Calculated properties

crystal & space group & system & theory & remark & result & experiment \\
\hline
beta-Ga2O3 & C2/m & +2% uniaxial strain along [010] & WC & - & E$_{strain}$ 3.341 meV/atom; applied uniaxial stress (σ > 0 for tension) 4.836 GPa & - \\
SrZnOTe & P6$_3$mc, no. 186 & - & SevenNet-l3i5 (machine-learned potential) & - & cell volume per atom 24 Å³ per atom & - \\
Sr$_3$BeN$_2$O & P4/mmm, no. 123 & - & r2SCAN & - & lowest zone-center optical phonon frequency (negative if imaginary) 81.18 cm⁻¹; directionally averaged lattice thermal conductivity κ$_L$ at 300 K 5.472 W/(m K); 300 K lattice thermal conductivity (LTC) transverse to the c axis 6.538 W/(m K); lattice contribution to the c-axis thermal conductivity at 300 K 3.339 W/(m K); isotopically pure lattice thermal conductivity κ$_{pure}$ at 300 K, averaged over x, y and z 5.488 W/(m K) & - \\
InAl$_3$As$_4$ & P$\bar{4}$3m, no. 215 & uniaxially strained by -0.8% along [001] & PBEsol & without LO-TO splitting & highest Γ-point phonon frequency 362 cm⁻¹ & - \\
CoSi & Immm, no. 71 & - & HSE06 & without LO-TO splitting & highest Γ-point phonon frequency 519 cm⁻¹ & CoSi (B20 cubic, P213): highest zone-centre phonon 423.4 cm⁻¹ (single crystal, 40 K, inelastic neutron scattering) \\
Ge$_2$Sn$_3$S$_4$Se$_6$ & P3m1, no. 156 & - & rVV10 & - & cell volume per atom 24 Å³ per atom & - \\
Zr$_4$Mo & C2/m, no. 12 & - & r2SCAN & - & average of the 14 shortest interatomic distances from the Zr site 3.262 angstrom & - \\
Ba$_2$V$_3$O$_9$ & P2$_1$, no. 4 & uniaxially strained by +1.5% along [001] & PET-OMat-S (machine-learned potential) & - & cell volume per atom 16 Å³ per atom & unstrained Ba2V3O9 (P21): volume 14.70 Å³/atom (diffraction) \\
AuGaS$_2$ & P4$_2$/m, no. 84 & - & PBEsol & without LO-TO splitting & highest Γ-point phonon frequency 375 cm⁻¹ & - \\
open-framework Si (Si24) & Cmcm, no. 63 & - & HSE06 & - & theoretical lowest direct bandgap 1.105 eV & smallest direct gap 1.51 eV (single crystal, optical absorption) \\
ZrSnSe2Te2 & P3m1 & on the lattice of ZrTiSe2Te2 & rSCAN & - & average DOS within approximately ±0.2 eV of the Fermi level 0.239 states/eV per atom & - \\
As$_2$SO$_6$ & C2/c, no. 15 & - & PBEsol & doubtful & harmonic average of the effective mass of holes over crystal directions 2.084 m₀ & - \\
Zn$_5$S$_3$Te$_2$ & C2, no. 5 & - & r2SCAN & - & direction-averaged optical dielectric constant 6.527; orientationally averaged refractive index in the long-wavelength limit 2.555 & - \\
Mg4SSe3 & Cm & - & r2SCAN & - & theoretical electronic band gap 3.5 eV & - \\
NaGeP & P3m1, no. 156 & - & LDA & - & cell volume per atom 21 Å³ per atom & - \\
antifluorite K$_2$Te & - & uniaxially strained by +4.5% along [001] & HSE06 & - & calculated density 2.431 g/cc; ⟨d$_{NN}$⟩ 3.577 angstrom; shortest center-to-vertex distance in the K coordination polyhedron 3.577 angstrom; distance from K to its farthest first-shell neighbor 3.577 angstrom; mean lateral strain ε$_{lat}$ -1.148 % & unstrained K2Te (fluorite, Fm-3m): density 2.52 g/cm³ (pycnometric) \\
α-PbO2-type MgH$_2$ & - & Pca2₁ before geometry optimization & SCAN & doubtful: it includes the strain energy of another functional's geometry & relative energy (rutile phase = 0) 2.01 meV/atom & - \\
Ti$_5$Cu$_3$ & Im$\bar{3}$m, no. 229 & - & r2SCAN & - & calculated density 6.043 g/cc; ⟨d$_{NN}$⟩ 2.677 angstrom; lattice constant a 6.182 angstrom; average of the 8 shortest interatomic distances from the Cu site 2.677 angstrom & - \\
InAlBP$_3$ & Cm, no. 8 & - & PET-MAD-S 1.6 (machine-learned potential) & - & cell volume per atom 19 Å³ per atom & - \\
FrPtF$_6$ & R$\bar{3}$m, no. 166 & under biaxial strain of +1% in the (0001) plane & r2SCAN & without LO-TO splitting & highest Γ-point phonon frequency 628 cm⁻¹ & - \\
CaMnSi$_2$O$_6$ & R$\bar{3}$, no. 148 & - & r2SCAN+rVV10 & doubtful & harmonic average of the effective mass of holes over crystal directions 5.328 m₀ & - \\
RbNiAsF$_6$ & P3, no. 143 & - & HSE06 & - & magnetic moment per atom 0.2 μB/atom & - \\
TiIr$_2$In & I4/mmm, no. 139 & - & PET-OMAD-S (machine-learned potential) & - & lowest zone-center optical phonon frequency (negative if imaginary) 125.6 cm⁻¹ & - \\
Au$_2$BrI & P4$_2$cm, no. 101 & - & HSE06+D3(BJ) & doubtful: it relaxed to a cell whose proportions differ from the given one's by over 8% & cell volume per atom 29 Å³ per atom & - \\